Experiment gives Ga2Hf (I41/amd) a volume of 17.36 Å³/atom (diffraction).
Q: What does r2SCAN give for Ga2Hf (Cmcm, no. 63)?
A: The volume is 17.7 A^3/atom.

Task: estimate the HSE06 result for Nb2MoRu (Fm-3m).
Answer: ΔEf -0.38 eV per atom

Q: What does rVV10 give for Pt2TiS2Se4 (P3m1, no. 156) (at 2 GPa)?
A: The N(E) within ~0.2 eV of EF is 0.296 states/eV per atom.

Q: What does PBEsol give for InAl3P2Bi2 (Cmm2, no. 35)?
A: The N(E) within ~0.2 eV of EF is 0.054 states/eV per atom, the Hill shear modulus is 26.99 GPa, the Young's modulus (Voigt–Reuss–Hill average) is 69.89 GPa, the Poisson's ratio νH in the Hill approximation is 0.295, the polycrystalline longitudinal sound velocity is 4.211 km s⁻¹ and the transverse acoustic velocity vT in polycrystalline form is 2.271 km s⁻¹.

Task: estimate the DD-r2SCANH result for Y2NiSiO6 (R-3, no. 148).
Answer: total magnetic moment per atom 0.20 μB per atom

Task: estimate the PBEsol result for LaOF (P4/nmm) (on the lattice of PrOF) (remark: without LO-TO splitting).
Answer: highest optical phonon frequency at Γ 525 1/cm

Task: estimate the LAK result for IrSb (P6_3/mmc, no. 194).
Answer: volume 20.2 A^3/atom

Task: estimate the PBEsol result for Cd3HgZn2Te6 (Cm) (+2% biaxial strain in the (100) plane) (remark: without LO-TO splitting).
Answer: highest optical phonon frequency at Γ 172 1/cm

Measurements on GaAgSe2 (I-42d) find a band gap of 1.83 eV (chalcopyrite, 300 K).
Task: estimate the B3PW91 result for chalcopyrite GaAgSe2.
Answer: computed Eg 1.62 eV

Q: What does WC give for 2H-CuYO2 ((10-10) in-plane biaxial strain of -0.8%)?
A: The strain energy per atom is 1.571 meV atom⁻¹ and the average in-plane stress (tensile positive) is -2.083 GPa.

Task: estimate the PBEsol result for Al3Ag2LiO6 (C2/m, no. 12).
Answer: lowest zone-centre optic mode frequency (negative when imaginary) 105.1 1/cm, mean electronic dielectric constant ε∞ 4.624 and orientationally averaged refractive index in the long-wavelength limit 2.150

Task: estimate the r2SCAN result for HgMgC4N4S4 (I-4, no. 82) (remark: doubtful: two programs disagree under PBEsol).
Answer: lattice constant c 4.430 Å